Benchmark for K2PtCl6-type Rb2WCl6

Highest zone-center phonon (calculated without LO-TO splitting)
- calculated, PBEsol: 349.2 cm⁻¹
- lab: 348 cm⁻¹ (powder, Raman)

Formation energy
- calculated, MACE-MPA-0 (machine-learned potential): -1.521 eV/atom
- calculated, LDA: -1.576 eV/atom
- calculated, PBEsol: -1.409 eV/atom
- calculated, PET-MAD-S 1.6 (machine-learned potential): -1.599 eV/atom
- calculated, PET-OMAD-S (machine-learned potential): -1.389 eV/atom
- calculated, r²SCAN+SOC: -1.596 eV/atom
- calculated, r2SCAN: -1.583 eV/atom
- lab: -1429 kJ/mol, or -1.646 eV/atom (formation enthalpy, single crystal, 298 K)

Volume
- calculated, PET-OMAD-S (machine-learned potential): 26.51 Å³/atom
- calculated, revPBE: 32.15 Å³/atom
- calculated, TM: 26.05 Å³/atom
- calculated, r²SCAN+SOC: 27.75 Å³/atom
- calculated, r2SCAN: 27.39 Å³/atom
- calculated, PET-MAD-S 1.6 (machine-learned potential): 27.03 Å³/atom
- calculated, LDA: 23.97 Å³/atom
- calculated, vdW-DF-cx: 26.3 Å³/atom
- calculated, PBEsol: 26.49 Å³/atom
- calculated, PBE: 29.4 Å³/atom
- calculated, MACE-MPA-0 (machine-learned potential): 30.38 Å³/atom
- calculated, SevenNet-l3i5 (machine-learned potential): 30.15 Å³/atom
- lab: 27.42 Å³/atom (293 K, diffraction)

Lattice constant a
- calculated, r2SCAN: 9.953 Å
- calculated, PBEsol: 9.838 Å
- lab: 10 Å (K2PtCl6 type, X-ray powder diffraction)
- lab: 9.957 Å (293 K, diffraction)
- lab: 10.02 Å (synchrotron powder X-ray diffraction)